Computed values

GGA-PBEsol predicts that InAgMg₅ (P4/mmm) has an E_f of -0.12 eV atom⁻¹.
MACE-MPA-0 (machine-learned potential) predicts that Hg₃Ir₂Sc₃ (P6̄2m) has an atomic volume of 19.6 Å³/atom.
GGA-PBEsol gives CuGdMg₂ (I4/mmm) (on the lattice of Mg2GdAg) an average DOS within approximately ±0.4 eV of the Fermi level of 1.179 states/eV per atom, an arithmetic mean of the Voigt and Reuss shear moduli of 11.12 GPa, a Young's modulus E in the Hill approximation of 30.50 GPa, a maximum site-projected spin moment of 7.161 μB, a polycrystalline Poisson's ratio ν (Hill average) of 0.371 and a longitudinal wave velocity of the polycrystalline aggregate of 3.220 km/s.
GLLB-SC predicts that Ga₄CaO₇ (C2/c) (+1.5% uniaxial strain along [010]) has an electron band mass of 0.42 m_e.
GGA-PBEsol gives Rb₂GeClBr₃ (Immm) (on the lattice of Cs2GeClBr3) a median energy of optical excitations of 4.943 eV.
HSE predicts that Pt₇Co (Fm3̄m) (+2% biaxial strain in the (001) plane) has a calculated energy gap of 0.00 eV.
GGA-PBEsol predicts that Lu₃CAs (Cmcm) (on the lattice of Sc3CAs) has an average DOS within approximately ±0.2 eV of the Fermi level of 0.722 states/eV per atom.
PBEsol+SOC predicts that WC-type vanadium(IV) carbide has an average DOS within approximately ±0.2 eV of the Fermi level of 0.858 states/eV per atom, a maximum site-projected spin moment of 0.495 μB and a highest atom-resolved orbital moment mL in absolute value of 0.012 μB.
MVS gives Sc2FeAlC (P4/mmm) (at 6 GPa) an average DOS within approximately ±0.2 eV of the Fermi level of 0.479 states/eV per atom.
TASK gives C₉H₆FeO₈ (P1̄) a calculated energy gap of 2.82 eV.
Measurements on unstrained WO3 (P21/c) find a volume of 13.24 Å³/atom (diffraction). r²SCAN gives WO3 (Pbcn) (+3.6% uniaxial strain along [001]) an atomic volume of 13.7 Å³/atom.
r²SCAN gives HfZrSn2As2 (Pmma) a mass density of 8.425 g/cm^3 and a ⟨dNN⟩ of 2.785 angstrom.
v2-sregTM gives V₂ZrC (Cmcm) an average DOS within approximately ±0.2 eV of the Fermi level of 0.737 states/eV per atom.
PBEsol+DMFT predicts that HfZr2Pd4As4 (Pm) has a max. long-lived d moment (PM state) of 0.014 μB, a largest instantaneous d-electron local moment of 0.773 μB and a quasiparticle mass enhancement of 1.012.
r²SCAN gives InGa3N3Sb (Cm) an average DOS within approximately ±0.2 eV of the Fermi level of 0.171 states/eV per atom.
HSE gives ErCsS₂ (P6₃/mmc) (remark: not the ground state) a maximum site-projected spin moment of 2.858 μB.
PET-MAD-S 1.6 (machine-learned potential) gives AlAgIBr₃ (P1) an atomic volume of 35.4 Å³/atom.
r²SCAN+rVV10 gives boron nitride (Fmm2) (+4.5% shear strain between [100] and [010]) a ⟨dNN⟩ of 1.444 angstrom, a minimum first-shell distance around B of 1.444 angstrom and a maximum first-shell bond length around boron of 1.445 angstrom.
GGA-PBEsol gives ZnCo₂Y₃ (P4/mmm) a Debye temperature ΘD from the average sound velocity of 307.6 K.
PBEsol+DMFT predicts that Al₄Cu₂Fe (I4/mmm) has a max. long-lived d moment (PM state) of 0.477 μB, a largest instantaneous d-electron local moment of 1.651 μB and a quasiparticle mass enhancement of 1.390.
PET-OMat-S (machine-learned potential) predicts that CuAuPt₄Co₂ (P4mm) (remark: without LO-TO splitting) has an ω_max(Γ) of 236 cm-1.
r²SCAN+D4 predicts that La2BiAs (P4/mmm) has a calculated energy gap of 0.00 eV.
BLYP gives B2 VRu (Pm-3m) (at 12 GPa) an average DOS within approximately ±0.2 eV of the Fermi level of 1.786 states/eV per atom and a mean Fermi velocity ⟨vF⟩ of 2.938 10⁵ m/s.
DD-r²SCANH predicts that C₂H₆Hg (P2₁/c) (at 0.5 GPa) has a calculated minimum vertical band gap of 6.847 eV.